Computed values

At the r²SCAN+SOC level, TiNbTa₂S₈ (Pmm2, #25) shows a calculated energy gap of 0.00 eV.
According to r²SCAN, BaP₂B₂O₇ (R-3m, #166) has a mass per unit volume of 3.807 g/cm3, a mean nearest-neighbour distance of 1.610 Å, a lattice parameter a of 4.818 Å, a c of 21.67 Å and an average distance from the P site to its 3 nearest neighbors of 1.636 Å.
At the r²SCAN+D3(BJ) level, Hf₂AlY₃N₄ (Cm, #8) shows a volume of 15.3 Å³ per atom.
At the HSE06 level, HP-Bi₂O₃ (P31c, #159) ((10-10)-plane biaxial strain: -0.8%) shows a volume of 16.1 Å³ per atom. Experimentally, unstrained Bi2O3 (P-421c) has a volume of 16.91 Å³/atom (diffraction).
At the r²SCAN level, CuAgYLa (P4mm, #99) shows an electronic density of states near the Fermi level (within about 0.2 eV) of 0.784 states/eV per atom, a mean carrier speed at the Fermi energy of 4.213 10⁵ m/s, a polarization-averaged intraband plasma energy of 4.564 eV, an ω_p (basal plane) of 4.877 eV, a ħω_p,c of 3.865 eV and a directionally averaged resistivity–mean free path product of 12.72 10⁻¹⁶ Ω m².
According to r²SCAN, Hf2CrN (P63/mmc) (remark: not the ground state; without LO-TO splitting) has a highest optical phonon frequency at Γ of 491 cm-1.
At the PBEsol level, ZnPd₂V (Fmmm, #69) shows a v_L (polycrystal) of 5.262 km/s, a S-wave velocity of the polycrystalline material of 2.673 km/s and a Debye characteristic temperature from elastic data of 371.1 K.
At the PBEsol level, ordered Al₀.₂₅In₀.₇₅ (P6₃/mmc, #194) (remark: doubtful: the cell and its end members may not have kept one structure) shows a ΔE_mix vs. P63/mmc Al and P63/mmc In of 102.7 meV per atom.
At the HISS level, Hg₄Ce₃Sr (Im-3m, #229) shows a calculated energy gap of 0.00 eV.
According to PBEsol, Sr₃Si₅ (P-62m, #189) (remark: without LO-TO splitting) has a highest optical phonon frequency at Γ of 440 cm-1.
According to HSE03, Zn₂CuPd (P4/mmm, #123) has an electronic density of states near the Fermi level (within about 0.2 eV) of 0.279 states/eV per atom and a mean carrier speed at the Fermi energy of 9.728 10⁵ m/s.
At the r²SCAN level, Ga₂AgLiS₄ (I-42m, #121) ((001)-plane biaxial strain: +1.2%) shows a calculated energy gap of 1.83 eV.
According to PBEsol, rutile SnO2 (P42/mnm) (at 10 GPa) (remark: doubtful: the cell's symmetry or starting geometry may have kept it from a lower structure) has a Tr(κ_L)/3 at 300 K of 31.77 W/(m K), a κ_lat ⊥ c at 300 K of 28.26 W/(m K), a κ_L along the c axis at 300 K of 38.80 W/(m K) and a κ_l,avg (300 K, no isotope scattering) of 33.09 W/(m K). In the lab, SnO2 (P42/mnm) at ambient pressure shows a thermal conductivity of 30.3 W/(m K) (ceramic, 311 K, 98% SnO2, bulk density 6.62 g/cm3) and a thermal conductivity of 98 W/(m K) (along c, 300 K). In the lab, SnO2 (rutile, P42/mnm) at ambient pressure shows a thermal conductivity of 55 W/(m K) (in the basal plane).
According to r²SCAN+D3(BJ), SiH₃Br (Cmc2₁, #36) (pressurized to 4 GPa) has a volume of 13.5 Å³ per atom.
According to PET-OMat-S (machine-learned potential), PdPtTa₂ (Cmmm, #65) (remark: without LO-TO splitting) has a highest optical phonon frequency at Γ of 194 cm-1.
According to r²SCAN, Cu7P (Fm-3m) has a lattice parameter a of 7.185 Å, a mass per unit volume of 8.521 g/cm3 and a mean nearest-neighbour distance of 2.540 Å.
According to PBEsol, ordered Mg₀.₅Cd₀.₂₅Zn₀.₂₅S (I-42m, #121) has a static dielectric constant ε_0 of 7.9.
At the vdW-DF2 level, Hg3As2I2 (C2/m) (remark: without LO-TO splitting) shows a highest optical phonon frequency at Γ of 208 cm-1.
According to HSE06, ordered Zr₀.₅Ti₀.₅AgSi₂ (P4mm, #99) has a calculated energy gap of 0.00 eV.
At the PBEsol+DMFT level, CrBi₂CuO₆ (C2/m, #12) shows a calculated energy gap of 0.00 eV.
At the PBEsol level, TiSe2 (Pbcn) (-2.4% biaxial strain in the (001) plane, other dimensions held) shows a lowest ω_opt(Γ) (< 0 if imaginary) of 77.53 cm-1.
According to r²SCAN, CsNaPtH2 (R3m) has a volume of 27.8 Å³ per atom.
At the HSE06 level, Al₂InNAs₂ (Imm2, #44) ((100)-plane biaxial strain: -2.25%) shows a lattice parameter a of 3.933 Å, a lattice constant b of 11.10 Å, a c of 5.241 Å, a mass per unit volume of 4.830 g/cm3, a mean nearest-neighbour distance of 2.110 Å and a smallest first-neighbour distance of nitrogen of 1.849 Å.
According to r²SCAN, ZnCuTiMg (F-43m, #216) has a volume of 15.1 Å³ per atom.